Computed values

When the scandium indium aluminum nitride ScInAl₂N₄ [#160] (+1% isotropic strain within the (0001) plane) is calculated with vdW-DF-cx, the calculated smallest direct gap is 2.474 eV.

We ran DFT (PBEsol) on molybdenum dinitride [#187] (+1.5% isotropic strain within the (0001) plane) and found that its calculated smallest direct gap is 1.096 eV.

When ordered Ga₀.₇₅Al₀.₂₅P [#115] is calculated with DD-r2SCANH+SOC, the calculated smallest direct gap is 2.433 eV.

We ran GW (G0W0 from HSE06) on the indium gallium aluminum nitride In₂GaAl₂N₅ [#119] and found that its calculated smallest direct gap is 2.358 eV.

When KLaSrF6 [P3] is calculated with HSE06 hybrid DFT, the calculated smallest direct gap is 9.236 eV, the shear modulus (Hill average) is 30.00 GPa, the Young's modulus (Hill average) is 76.34 GPa, the elastic constant C11 is 95.12 GPa, the elastic constant C12 is 39.77 GPa and the elastic constant C13 is 30.47 GPa.

When MgCdTe2 [I-42d] is calculated with r2SCAN meta-GGA, the calculated smallest direct gap is 2.095 eV.

We ran DFT-LDA on HfO₆SiSn₂ [#146] (under biaxial strain of -3% in the (0001) plane, other dimensions fixed) and found that its calculated smallest direct gap is 3.067 eV.

When the cesium copper selenide CsCuSe [#63] (uniaxial strain ε = -2.4% along [100]) is calculated with HSE06 hybrid DFT, the calculated smallest direct gap is 2.777 eV, the energy relative to the unstrained cell is 1.108 meV/atom and the uniaxial stress, positive in tension is -0.388 GPa.

We ran HISS on CdHgSTe [#160] (-3.6% isotropic strain within the (101̄0) plane) and found that its calculated smallest direct gap is 0.166 eV, its energy relative to the unstrained cell is 19.92 meV/atom and its mean in-plane stress, positive in tension is -2.949 GPa.

When Pt₂S₇Sn₂Te [#8] (strained +1.8% in shear between [001] and [010]) is calculated with DFT (PBEsol), the calculated smallest direct gap is 0.676 eV.

When dipotassium diselenide [#64] is calculated with B3LYP, the calculated smallest direct gap is 3.002 eV.

We ran HSE12s on ordered Ga₀.₅Al₀.₅N [#160] and found that its calculated smallest direct gap is 4.199 eV.

When B1 yttrium nitride (uniaxial strain ε = +1.5% along [001]) is calculated with GW (G0W0 from HSE06), the calculated smallest direct gap is 1.620 eV. As measured, unstrained YN (Fm-3m) has a smallest direct gap of 1.45 eV (powder, optical absorption edge).

When ordered Mg₀.₂₅Zn₀.₇₅O [#65] (-3.6% strain along the [100] axis, no transverse cell relaxation) is calculated with optB88-vdW, the calculated smallest direct gap is 1.677 eV. When Mg0.25Zn0.75O (alloy, P63mc) is measured, the band gap is 3.83 eV (film, optical absorption).

We ran HSE06 hybrid DFT on the cesium strontium lead chloride Cs₂SrPbCl₆ [#225] (in the unit cell of Cs₂SrCdCl₆) and found that its calculated smallest direct gap is 5.191 eV.

When the calcium molybdenum oxide Ca₂MoO₅ [#5] (at 3 gigapascals) is calculated with HSE06 hybrid DFT, the calculated smallest direct gap is 4.638 eV.

We ran r2SCAN+D3(BJ)-ATM on Na3TaSe4 [I-42m] (at 3 GPa) and found that its calculated smallest direct gap is 2.865 eV.

We ran HSE06 hybrid DFT on Ba4AsBiO [I4mm] and found that its calculated smallest direct gap is 1.168 eV and its hole mass (harmonic mean over directions) is 0.299 m_e.

When Al3PSb2 [P3m1] is calculated with HSE06 hybrid DFT, the calculated smallest direct gap is 0.916 eV.

We ran DFT-LDA on trigonal selenium (strained +3.38% in shear between [0001] and [11̄00]) (remark: doubtful: it relaxed to a cell whose proportions differ from the given one's by over 8%) and found that its calculated smallest direct gap is 0.138 eV. In the lab, unstrained Se (P3221) shows a smallest direct gap of 1.95 eV (at an unstated temperature).

We ran HSE06 hybrid DFT on GaLi₂Mg₂O₆Tl [#5] and found that its calculated smallest direct gap is 3.555 eV.

When ordered AgBr₀.₂I₀.₈ [#139] (in the unit cell of Na₅BrI₄) is calculated with DFT (PBEsol), the calculated smallest direct gap is 1.810 eV.

When BrCl₃Zr [#31] (in the unit cell of SnCl₃Br) is calculated with B3LYP, the calculated smallest direct gap is 5.426 eV.

We ran DD-RSH-CAM on In4SnO8 [C2/m] and found that its calculated smallest direct gap is 4.145 eV.